formula & space group & case & theory & remark & result & expt. \\
\hline
PbTaGe2 & Pmm2 & - & r2SCAN meta-GGA & - & mean magnitude of the group velocity on the Fermi surface 4.041 10⁵ m/s & - \\
NiRu & P4/mmm & - & revPBE & without LO-TO splitting & highest Γ-point phonon frequency 221 cm-1 & - \\
PbCl2 & - & sheet, +0.5% uniaxial strain along a shortest lattice vector & DFT (PBEsol) & - & energy difference ΔE with respect to the unstrained lattice 0.045 meV/atom; uniaxial membrane stress (negative in compression) 0.073 N/m & - \\
Au3Cu3Sn5Bi & P3m1 & - & r2SCAN meta-GGA & - & mean atomic volume 21 A^3/atom & - \\
ordered Sc0.25Al0.75N & P3m1 & at 8 GPa & TPSS & - & electron effective mass 0.92 m_0 & - \\
SrBF4I & F-43m & - & revPBE & - & mean atomic volume 20 A^3/atom & - \\
WAsBr & P-6m2 & - & DFT-LDA & - & average DOS within approximately ±0.2 eV of the Fermi level 0.766 states/eV per atom & - \\
L12 Ni3Pt & Pm-3m & - & DFT (PBE) & - & bulk modulus B_0 206 GPa & - \\
Co3Sn2S2 & R-3m & -0.5% biaxial strain in the (0001) plane & DFT (PBE) & - & a-axis lattice constant 5.361 angstrom; lattice parameter c 13.21 angstrom; density 7.249 g/cc; mean nearest-neighbour (NN) spacing 2.314 angstrom; shortest Sn nearest-neighbour distance 2.681 angstrom; distance from tin to the furthest atom in its first coordination sphere 2.888 angstrom & unstrained Co3Sn2S2 (rhombohedral, R-3m): density = 7.23 g/cm³ (calculated from lattice parameters); unstrained Co3Sn2S2 (shandite, R-3m): a = 5.368, c = 13.183 Å (single crystal, hexagonal setting, diffraction) \\
PFeNi2O6 & R3 & - & DFT-LDA & - & max. atomic spin moment m_s 1.408 Bohr magnetons & - \\
K4GeCS6 & P-62m & - & DFT (PBE) & - & bulk modulus B_0 18 GPa & - \\
MnP-type NiSi & - & - & DFT (PBEsol) & without LO-TO splitting & highest Γ-point phonon frequency 410 cm-1 & NiSi (Pnma): highest zone-centre phonon = 398 cm⁻¹ (film, Raman scattering at room temperature) \\
NaLiAg2In4S8 & C2 & +3% biaxial strain in the (001) plane & DFT (PBE) & doubtful: it includes the strain energy of another functional's geometry & energy difference ΔE with respect to the unstrained lattice -1.021 meV/atom & - \\
19H-SiC & P3m1 & - & SevenNet-l3i5+D3(BJ) (machine-learned potential) & - & formation energy per atom -0.3 eV per atom & SiC (β, cubic, F-43m): formation enthalpy = -65.3 kJ/mol (298 K) \\
NiZn4 & Im-3m & - & DFT (PBEsol) & - & mean atomic volume 16 A^3/atom & - \\
Sr2Ca2As2O & Cmm2 & +2% biaxial strain in the (100) plane & r2SCAN meta-GGA & - & distance from strontium to the furthest atom in its first coordination sphere 2.806 angstrom; strain perpendicular to the (100) plane -1.084 % & - \\
Ti3Mo3Al2C4 & P3m1 & at 2.5 GPa & DFT (PBE) & - & average DOS within approximately ±0.4 eV of the Fermi level 0.424 states/eV per atom & - \\
LiAu2As2 & I4/mmm & - & r2SCAN meta-GGA & - & formation energy per atom -0.1 eV per atom & - \\
KGaBr3 & R3c & - & PET-OMat-S (machine-learned potential) & without LO-TO splitting & highest Γ-point phonon frequency 136 cm-1 & - \\
TeSO6 & R-3 & - & DFT (PBEsol) & - & lowest optical-branch frequency at the BZ center (negative for an imaginary mode) 242.3 cm-1; direction-averaged optical dielectric constant 6.324; long-wavelength refractive index n_∞ averaged over polarisation directions 2.515 & - \\
Co4HfZrV4 & Cmmm & - & DFT (PBEsol) & - & average DOS within approximately ±0.2 eV of the Fermi level 0.810 states/eV per atom & - \\
HfZr2TiO8 & Amm2 & - & DFT (PBEsol) & doubtful & electron effective mass 1.33 m_0 & - \\
Ba3SiS & P3m1 & at 2 GPa & DFT (PBEsol) & - & a-axis lattice constant 4.912 angstrom; density 4.710 g/cc; mean nearest-neighbour (NN) spacing 3.151 angstrom & - \\
GeSe & - & sheet, +0.75% biaxial strain in its plane & DFT (PBEsol) & - & conduction band minimum below the vacuum level 3.5 eV & - \\